Calculated properties

| Crystal | Space group | Case | Theory | Remark | Result | expt. |
|---|---|---|---|---|---|---|
| cubic lithium iodide | - | - | HSE06 | - | calculated widest DOS gap near the Fermi level EF 5.217 eV; calculated E_LUMO − E_HOMO 5.217 eV | band gap 5.9 eV |
| CaAl2S2Se2 | #66 | neutral sulfur-on-selenium antisite, 56-atom host supercell | CAM-B3LYP | - | calculated widest DOS gap near the Fermi level EF 7.107 eV; calculated E_LUMO − E_HOMO 7.107 eV | - |
| ZrGe2Si3N8 | Cc | neutral Si-on-Ge antisite (site 2 of 2), 28-atom cell | DD-r2SCANH | - | calculated widest DOS gap near the Fermi level EF 5.197 eV; calculated E_LUMO − E_HOMO 5.197 eV | - |
| Ca2Ta2O7 (calcium pyrotantalate) | #12 | substitutional niobium on the tantalum site, 1 in every 6 substituted | r2SCANh | - | calculated widest DOS gap near the Fermi level EF 5.734 eV; calculated E_LUMO − E_HOMO 5.734 eV | - |
| K2HF | #123 | substitutional strontium on the potassium site (next to 4 F and 2 H), 1 in every 16 substituted | HSE06 | - | calculated widest DOS gap near the Fermi level EF 4.688 eV; calculated E_LUMO − E_HOMO 0.000 eV | - |
| α-caesium tetraiodocadmate | #11 | substitutional indium on the cadmium site, 1 in every 4 substituted | r2SCAN | - | calculated widest DOS gap near the Fermi level EF 1.546 eV; calculated E_LUMO − E_HOMO 0.600 eV | - |
| Li2MnI5 | #8 | neutral iodine monovacancy (site 1 of 4), 32-atom host supercell | HSE06 | - | calculated widest DOS gap near the Fermi level EF 2.079 eV; total spin moment per cell 17 μB; largest atomic spin magnetic moment 4.496 μB | - |
| TaS2H | #160 | - | r2SCAN | - | calculated widest DOS gap near the Fermi level EF 2.070 eV; calculated E_LUMO − E_HOMO 2.070 eV | - |
| BaAg2SiSe2Te2 | #5 | neutral silicon monovacancy, 32-atom host supercell | r2SCAN | - | calculated widest DOS gap near the Fermi level EF 0.883 eV; calculated E_LUMO − E_HOMO 0.883 eV | - |
| GeAsSe | - | substitutional silicon on the arsenic site in a sheet, 1 in every 12 substituted | PBEsol | - | calculated widest DOS gap near the Fermi level EF 0.277 eV; calculated E_LUMO − E_HOMO 0.000 eV | - |
| NiSO4 (nickelous sulfate) | #63 | neutral nickel-on-sulfur antisite, 36-atom host supercell | HSE06 | not the ground state; doubtful | calculated widest DOS gap near the Fermi level EF 1.708 eV; calculated E_LUMO − E_HOMO 0.664 eV; total spin moment per cell 12 μB; largest atomic spin magnetic moment 1.768 μB | - |
| PbCd3Se2Te2 | #8 | substitutional chlorine on the selenium site (4-fold site), 1 in every 8 substituted | r2SCAN | - | calculated widest DOS gap near the Fermi level EF 1.199 eV; calculated E_LUMO − E_HOMO 0.000 eV | - |
| K2PbCr2O8 | #166 | - | HSE06 | - | calculated widest DOS gap near the Fermi level EF 3.632 eV; calculated E_LUMO − E_HOMO 3.632 eV | - |
| CsRbAu2 | #225 | - | HSE06 | - | calculated widest DOS gap near the Fermi level EF 0.967 eV; calculated E_LUMO − E_HOMO 0.967 eV | - |
| Rb2NaTlF6 | #225 | substitutional indium on the thallium site, 1 in every 4 substituted | HSE06 | - | calculated widest DOS gap near the Fermi level EF 5.855 eV; calculated E_LUMO − E_HOMO 5.855 eV | - |
| La2ScAlO6 | #14 | substitutional mercury on the aluminum site, 1 in every 4 substituted | HSE06 | - | calculated widest DOS gap near the Fermi level EF 3.612 eV; calculated E_LUMO − E_HOMO 1.040 eV; total spin moment per cell 1 μB; largest atomic spin magnetic moment 0.294 μB | - |
| La2O3 | R-3 | Y substituting for La (site 2 of 3), 1 in 12 | HSE12s | - | calculated widest DOS gap near the Fermi level EF 5.193 eV; calculated E_LUMO − E_HOMO 5.193 eV | undoped La2O3 (P-3m1): band gap 6.0 eV (indirect, approximate) |
| Ca2MnO3 | P-3m1 | - | HSE06 | - | calculated widest DOS gap near the Fermi level EF 3.601 eV; calculated E_LUMO − E_HOMO 3.601 eV; largest atomic spin magnetic moment 4.572 μB | - |
| BeAl2Te4 | I-4 | neutral Al vacancy (site 2 of 2), 35-atom cell | DSH | doubtful | calculated widest DOS gap near the Fermi level EF 1.025 eV | - |
| SrBi2O6 | #162 | substitutional cobalt on the bismuth site, 1 in every 6 substituted | LDA | doubtful | calculated widest DOS gap near the Fermi level EF 0.874 eV | undoped SrBi2O6 (P-31m): optical gap 1.93 eV (diffuse reflectance) |
| PbHfO3 (lead hafnium oxide) | #161 | - | HSE06 | - | calculated widest DOS gap near the Fermi level EF 4.163 eV; calculated E_LUMO − E_HOMO 4.163 eV | PbHfO3 (perovskite, Pbam): band gap 3.4 eV (optical measurement) |
| ScBiSb2Te6 | #8 | neutral antimony monovacancy (site 1 of 2), 30-atom host supercell | HLE17 | doubtful: the moment doesn't fit the electron count, so bands are partly filled on this k-mesh | calculated widest DOS gap near the Fermi level EF 0.919 eV; calculated E_LUMO − E_HOMO 0.000 eV | - |
| SnGe2Si9 | #146 | - | PBEsol | - | calculated widest DOS gap near the Fermi level EF 0.282 eV; calculated E_LUMO − E_HOMO 0.282 eV | - |
| InGa3Al4P8 | #1 | - | HSE06 | - | calculated widest DOS gap near the Fermi level EF 2.158 eV; calculated E_LUMO − E_HOMO 2.158 eV | - |